With r²SCAN, we obtain for orthorhombic ScMnCo4 [Cmmm] a site magnetic moment (max.) of 3.38 μB, a μ0M of 1.37 T, a spin polarization ratio at the Fermi energy (absolute value) of 56 % and an energy advantage of parallel spin alignment over the best alternative arrangement of 126 meV per magnetic atom.
With PBE+U, we obtain for monoclinic CoFeO2 [C2/m] a site magnetic moment (max.) of 3.34 μB, a μ0M of 0.00 T and an energy advantage of parallel spin alignment over the best alternative arrangement of -71 meV per magnetic atom.
Calculations on rhombohedral Zr3O [R-3c] with GGA-PBE yield a modulus of elasticity in shear of 58 GPa and a Young's modulus of elasticity of 152 GPa.
With r²SCAN, we obtain for tetragonal Fe8Co2Be5Si5 [I4/m] (without spin polarization) a volume per atom of 9.5 Å³ per atom.
With rev-vdW-DF2, we obtain for cubic TaRuSb [F-43m] a calculated density of 11.48 g cm⁻³ and a formation energy with respect to competing phases of -53 meV atom⁻¹.
Calculations on MgO2H2(O2) [P21/c] with r²SCAN yield a formation enthalpy of -1.05 eV per atom.
Calculations on orthorhombic BaCuScTe3 [Cmcm] with HSEsol yield a calculated Eg of 0.76 eV.
With r²SCAN, we obtain for LaYO3 [R-3] a net magnetization of 0.00 μB per atom.
With r²SCAN, we obtain for monoclinic Na2AgFeF6 [P21/c] a net magnetization of 0.00 μB per atom.
Calculations on rhombohedral RuIrF6 [R-3] with r²SCAN yield a compression modulus of 60 GPa.
Calculations on calcite LuBO3 [R-3c] with GGA-PBEsol yield a volume per atom of 11.2 Å³ per atom. Experiment gives LuBO3 (R-3c) a volume of 11.31 Å³/atom (diffraction).
With r²SCAN+rVV10, we obtain for rhombohedral LuBiTe3 [R3m] a formation enthalpy of -0.89 eV per atom.
Calculations on triclinic NaWSbO6 [P1] with r²SCAN yield a volume per atom of 12.1 Å³ per atom.
Calculations on tetragonal MgV2Ga4 [I4/mmm] with GGA-PBE yield a calculated density of 6.07 g cm⁻³, a formation energy with respect to competing phases of 33 meV atom⁻¹, an E_coh of 3.42 eV per atom and a density of states at the Fermi energy of 0.48 per eV per atom.
With r²SCAN, we obtain for cubic YRu4P12 [Im-3] a volume per atom of 15.3 Å³ per atom.
With HSE, we obtain for Rb2P3 [Fmmm] a calculated Eg of 1.37 eV.
With r²SCAN+U, we obtain for monoclinic NaNi2SbO6 [C2/m] a formation enthalpy of -1.34 eV per atom.
Calculations on monoclinic Mn(BF4)F [C2/c] with r²SCAN+U yield a calculated density of 2.72 g cm⁻³.
Calculations on triclinic trivanadium heptoxide (V3O7) [P1] with r²SCAN+U yield a net magnetization of 0.00 μB per atom.
With r²SCAN, we obtain for inverse Heusler Fe2CoSi a net magnetization of 1.31 μB per atom. In the lab, it shows a saturation moment per atom of 1.22 μB (polycrystal, 5 K, SQUID magnetometry at 5 T).
Calculations on tetragonal Pb4Fe3O8Cl [P4/mmm] with r²SCAN+U yield a calculated direct gap Eg^dir of 2.41 eV.
With r²SCAN, we obtain for Zr3NiPd2Al3 [P-62m] a volume per atom of 17.1 Å³ per atom.
With r²SCAN, we obtain for rhombohedral Ba(CN)2 [R-3m] a volume per atom of 21.0 Å³ per atom.
Calculations on rhombohedral Sc2Al2CO4 [R3m] with r²SCAN+rVV10 yield a net magnetization of 0.00 μB per atom.